Simulation summary

Within HSE06@PBE, 10H-ZnS (space group P63mc) (+0.8% biaxial strain in the (10-10) plane) is found to have a computed band gap of 3.32 eV. Experimentally, unstrained ZnS (β, F-43m) has a band gap of 3.54 eV (300 K).

Within PBE, nickel (Ni) (space group Fm-3m, No. 225) (remark: doubtful) is found to have a polycrystalline Poisson's ratio ν (Hill average) of 0.294 and a polycrystalline longitudinal sound velocity of 5.990 km s⁻¹. Experimentally, Ni (Fm-3m) has a Poisson's ratio of 0.31 (fcc, 298 K) and a longitudinal speed of sound of 5.79 km/s (polycrystal).

gold (Au) (space group Fm-3m, No. 225) was studied in TPSS, where its volume equals 17.5 Å^3/atom. In experiments on it, the volume is 16.88 Å³/atom (293 K, diffraction).

magnesium germanium nitride (MgGeN₂) (space group R3m, No. 160) ((0001) in-plane biaxial strain of +1.5%, no out-of-plane cell relaxation) was studied in PBEsol, where its softest optical mode frequency at q = 0 (negative if unstable) equals 155.5 1/cm.

HfSnO₄ (space group P2₁/m, No. 11) (P21/m chemical order, 60% hetero-pairs) was studied in PBE0@PBE, where its computed band gap equals 5.45 eV.

A sheet of WMo₂S₆ (biaxial strain ε∥ = +3.6%) was studied in TPSS, where its electron affinity χ equals 4.85 eV.

Within PBEsol, Li₈S₃O (space group Pm-3m, No. 221) is found to have a me* of 0.46 m_e.

rhombohedral potassium metaniobate (space group R3m, No. 160) (+1% strain along [11-20], no Poisson relaxation) was studied in GW (G0W0 from PBE), where its computed minimum direct energy gap equals 4.909 eV.